In experiments on KBO2 (R-3c), a = 12.77, c = 7.35 Å.
Task: estimate the revPBE+D3 result for KBO2 [R-3c, rhombohedral].
Answer: cell length a 12.914 Å and lattice constant c 7.242 Å

Task: estimate the OFR2 result for Tl2Hg3Te4 [C2/c].
Answer: cell length a 12.725 Å, length of lattice vector b 7.403 Å, lattice constant c 13.818 Å and lattice parameter β 117.70 °

In experiments on Ag2Y (I4/mmm), a = 3.701, c = 9.201 Å (MoSi2 type).
Q: What does BEEF-vdW give for Ag2Y [I4/mmm, tetragonal]?
A: The cell length a is 3.777 Å and the lattice constant c is 9.378 Å.

Experimentally, Nd2Te3 (Pnma) has a = 12.186, b = 4.387, c = 11.869 Å (153 K, diffraction, on the paper's own axes).
Q: What does LDA give for Nd2Te3 [Pnma, orthorhombic]?
A: The cell length a is 12.098 Å, the length of lattice vector b is 4.329 Å and the lattice constant c is 11.646 Å.

Experimentally, NiTa2O6 (P42/mnm) has a = 4.716, c = 9.116 Å (50 K, neutron powder diffraction).
Q: What does PBE give for NiTa2O6 [P42/mnm]?
A: The cell length a is 4.785 Å and the lattice constant c is 9.113 Å.

In experiments on VOCl (Pmmn), a = 3.77, b = 3.297, c = 7.907 Å (orthorhombic Pmmn, paramagnetic, 150 K, neutron powder diffraction, on the paper's own axes).
Q: What does MS2 give for VOCl [Pmmn]?
A: The cell length a is 3.319 Å, the length of lattice vector b is 3.766 Å and the lattice constant c is 8.438 Å.

When La3S4 (I-43d) is measured, a = 8.748 Å (Th3P4 type).
Task: estimate the r2SCAN+D4 result for Th3P4-type La3S4.
Answer: cell length a 8.726 Å

In the lab, SrBi2Nb2O9 (Cmc21) shows a = 25, b = 5.506, c = 5.506 Å (diffraction, on the paper's own axes).
Task: estimate the r2SCAN+D3 result for SrBi2Nb2O9 [Cmc21].
Answer: cell length a 24.786 Å, length of lattice vector b 5.549 Å and lattice constant c 5.555 Å

Q: What does r2SCAN0 give for In(OH)3 [R-3]?
A: The cell length a is 11.269 Å and the lattice constant c is 6.829 Å.

As measured, MoNa2O4 (Fd-3m) has a = 9.12 Å (spinel).
Q: What does BEEF-vdW give for MoNa2O4 [Fd-3m, cubic]?
A: The cell length a is 9.249 Å.

Q: What does B3LYP give for YTe3 [Cmcm, orthorhombic] (remark: it relaxed far from the starting structure)?
A: The cell length a is 4.420 Å, the length of lattice vector b is 33.730 Å and the lattice constant c is 4.389 Å.

When NiKF3 (Pm-3m) is measured, a = 4.01 Å (perovskite).
Task: estimate the r2SCANh result for perovskite NiKF3 [Pm-3m, cubic].
Answer: cell length a 3.991 Å

Experiment gives TiBaO3 (Pm-3m) a = 4 Å (cubic perovskite, approximate).
Q: What does SCAN give for cubic TiBaO3?
A: The cell length a is 3.989 Å.

Experimentally, MoSrO4 (I41/a) has a = 5.38, c = 11.98 Å (H0_4 type).
Q: What does SCAN give for scheelite-type MoSrO4 [I41/a, tetragonal]?
A: The cell length a is 5.391 Å and the lattice constant c is 11.902 Å.

Measurements on CdTbCsSe3 (Cmcm) find a = 4.261, b = 15.832, c = 11.11 Å (153 K, diffraction, on the paper's own axes).
Task: estimate the PBEsol result for CdTbCsSe3 [Cmcm, orthorhombic].
Answer: cell length a 4.230 Å, length of lattice vector b 15.850 Å and lattice constant c 10.987 Å

When AlAgS2 (I-42d) is measured, a = 5.69, c = 10.24 Å (experiment).
Q: What does revPBE+D3 give for chalcopyrite AlAgS2?
A: The cell length a is 5.688 Å and the lattice constant c is 10.154 Å.